First-principles data

When B2 ScIr is calculated with r2SCAN, the average volume per atom is 16.6 A^3/atom. Experimentally, it has a volume of 16.48 Å³/atom (diffraction).